At the DFT-PBEsol level, Pd6Ge2Si (P-6) shows a density of states within about 0.2 eV of the Fermi energy of 0.206 states/eV per atom.
At the DFT-PBE level, tetragonal PbTiO3 (P4mm) (-0.8% uniaxial strain along [001]) shows a mean ε_trans of 0.150 %.
According to AM05, lead aluminum titanium oxide (PbAl2TiO6) (I-42m) has a me* of 1.46 m_0.
According to DFT-PBEsol, Al8As7Sb (Pm) (ε_biax = +1% in the (001) plane) has a longest Sb–X distance (X = first-shell neighbor) of 2.645 Å and a strain component in the direction normal to (001) of -0.843 %.
According to DFT-PBEsol, K2MgH4 (I4/mmm) (+1.2% biaxial strain in the (001) plane) has an elastic strain energy of 0.782 meV atom⁻¹ and an average in-plane stress (σxx + σyy)/2 (tensile > 0) of 0.667 GPa.
According to DFT-r2SCAN, C7Si (P3m1) has a formation energy of 0.3 eV/atom.
According to PBEsol+D3(BJ), rhombohedral WS2 (ε_biax = -2.25% in the (0001) plane) has a hole effective mass mh* harmonically averaged over directions of 0.645 m_0, an elastic strain energy of 17.75 meV atom⁻¹ and an average in-plane stress (σxx + σyy)/2 (tensile > 0) of -7.966 GPa. As measured, WS2 (single-layer 2H, P63/mmc) has a hole mass of 0.45 m_e (monolayer, doped, 85 K, ARPES).
At the MACE-MPA-0+D3(BJ) (machine-learned potential) level, Ga2AlAs3 (I-4m2) shows an energy per atom referenced to the P-4m2-ordered phase with 44% unlike pairs of -0.316 meV atom⁻¹.
At the DFT-PBEsol level, copper selenide (CuSe) (P4_2/mmc) shows a wavenumber of the lowest-lying optical phonon at the Brillouin zone centre (negative if imaginary) of 111.0 cm-1.
At the PET-MAD-S 1.6 (machine-learned potential) level, Ge5Si (Imm2) (-3% axial strain in the [100] direction) shows an elastic strain energy of 7.247 meV atom⁻¹ and a uniaxial tensile stress (negative in compression) of -3.549 GPa.
At the PET-OMat-S (machine-learned potential) level, intermetallic RuNi (P3m1) shows a formation energy of 0.1 eV/atom.
According to DFT-r2SCAN, zirconium vanadium sulfide (ZrVS4) (P-6m2) (+1% equibiaxial strain in (0001), other strain components zero) has a net magnetization of 0.2 μB per atom.
According to PBE+D3(BJ), Ta2W2SSe7 (P3m1) has a formation energy of -0.7 eV/atom.
According to HSE06@PBE, an isolated sheet of HfSeS has an electron affinity (EA) of 4.6 eV.
At the DFT-PBE level, tungsten selenide (WSe3) (P6/mmm) shows a volume per atom of 33 Å³/atom.
At the DFT-PBEsol level, magnesium cadmium zinc oxide (MgCdZn2O4) (Pm) shows a hole effective mass mh* harmonically averaged over directions of 0.512 m_0, a Hill-averaged shear modulus GH of 32.63 GPa, a modulus of elasticity (Hill average) of 90.10 GPa, a Poisson's ratio (Voigt–Reuss–Hill average) of 0.381 and a polycrystalline longitudinal sound velocity of 5.628 km/s.
According to SevenNet-0 (machine-learned potential), Ga2SiO5 (Pnma) has a bulk modulus B of 129 GPa.
At the DFT-PBE level, zinc mercury sulfide (ZnHgS2) (P3m1) (with the lattice vectors of CdHgS2) shows a Hill-averaged shear modulus GH of 19.38 GPa, a modulus of elasticity (Hill average) of 47.90 GPa, a C11 of 53.11 GPa, a C12 of 19.21 GPa, a C13 of 13.37 GPa and a C33 of 75.58 GPa.
At the DFT-PBEsol level, silver oxide (Ag2O3) (Fdd2) (ε = -1.5% along [001], all other strain components zero) shows an average nearest-neighbor distance of 1.976 Å, a minimum first-shell distance around Ag of 1.955 Å and a longest Ag–X distance (X = first-shell neighbor) of 2.032 Å.
At the DFT-PBEsol level, Bi4PO4I (C2/m) (ε_biax = +0.75% in the (001) plane) shows a volume per atom of 19 Å³/atom.
At the DFT-PBEsol level, LiBGeO4 (I-4) (ε_biax = +1.2% in the (001) plane) shows a strain component in the direction normal to (001) of -1.182 %.
According to revTPSS, frankdicksonite (BaF2) (ε_biax = -3% in the (110) plane) has a calculated minimum vertical band gap of 7.223 eV. As measured, unstrained BaF2 (Fm-3m) has a smallest direct gap of 11.0 eV (far-UV reflectance).
At the DFT-PBE level, bismuth arsenide (Bi3As) (Cm) shows a mean distance d_avg of the 3 nearest atoms from the As site of 2.858 Å.
At the DFT-HSE06 level, scandium lutetium aluminum oxide (ScLuAl2O6) (P2_1/c) shows a calculated band gap of 4.8 eV.
At the DFT (LDA) level, face-centered cubic Au shows a volume per atom of 17 Å³/atom. As measured, it has a volume of 16.88 Å³/atom (293 K, diffraction).
According to PET-OMAD-S (machine-learned potential), bismuth indium nitride (Bi2InN3) (I4/mmm) has a volume per atom of 16 Å³/atom.
According to DFT-PBEsol, Sn2Zn2S3Se (P3m1) has a formation energy of -0.5 eV/atom.
At the DFT-PBEsol level, SiCO4 (C2) shows a volume per atom of 13 Å³/atom.
At the DFT-PBEsol level, indium yttrium aluminum nitride (InY2AlN4) (P3m1) (ε_biax = -0.5% in the (0001) plane) shows a me* of 0.17 m_0.
At the DFT (LDA) level, FeCrSiGe (P2_1) (ε_biax = +0.5% in the (100) plane) shows a density of states within about 0.2 eV of the Fermi energy of 0.827 states/eV per atom, a near-EF spin polarization of -25.83 % and a maximum local spin moment of 0.880 μB.
According to DFT (LDA), BaSnSe2Te (R3m) has a calculated band gap of 0.0 eV.
At the DFT-PBEsol level, α-GeTe (R3m) (-1.5% biaxial strain in the (0001) plane) shows a calculated band gap of 0.2 eV. Measurements on unstrained GeTe (R3m) find an optical gap of 0.8 eV (crystalline, approximate absorption edge, probably Burstein-shifted above the true gap).